Calculated properties

Compound & Space group & System & Method & Remark & Result & expt. \\
\hline
PbF2 & Fm-3m & -1.2% biaxial strain in the (001) plane & PET-OMAD-S (machine-learned potential) & - & energy difference ΔE with respect to the unstrained lattice 1.372 meV/atom; ⟨σ_∥⟩ (tension positive) -1.108 GPa & - \\
zirconium(IV) silicate & P3̄m1 & - & PET-OMAD-S (machine-learned potential) & - & volume 22 Å3/atom & ZrSiO4 (I41/amd): volume = 10.94 Å³/atom (diffraction) \\
PtNi₄ & C2/m & collinear AFM, moments changing sign from one (010) plane to the next & PBE & doubtful & DOS near E_F (about ±0.4 eV) 1.976 states/eV per atom & - \\
Pt2Mo-type VNi2 & Immm & - & PBEsol & - & volume 11 Å3/atom & volume = 11.57 Å³/atom (diffraction) \\
PbSrTi₂O₆ & I4̄2m & same cell size and shape as PbSrSn₂O₆ & PBE & doubtful & electron effective mass 0.72 mₑ & - \\
Ge7Si & Cmm2 & - & GFN1-xTB (tight binding) & - & volume 24 Å3/atom & - \\
Al₂TaNbO₈ & Cm & (001) plane strained biaxially by +3.6% & r2SCAN+D3(BJ)-ATM & - & energy difference ΔE with respect to the unstrained lattice 35.77 meV/atom; ⟨σ_∥⟩ (tension positive) 12.57 GPa & - \\
Al3PAs2 & P3m1 & - & LDA & doubtful: it includes the strain energy of another functional's geometry & ΔH_f -0.5 eV per atom & - \\